| compound | space group | expt. | theory | theoretical energy band gap [eV] |
|---|---|---|---|---|
| Li2CO3 | Cmc21 | Li2CO3 (C2/c): optical gap 7.5 eV (roughly, between 7.1 and 7.6 eV by the onset's assumed shape, at 295 K, by reflection electron energy loss spectroscopy) | PBE0 | 8.10 |
| Ca₃SiH₂ | Cmcm | - | DD-r2SCANH | 0.97 |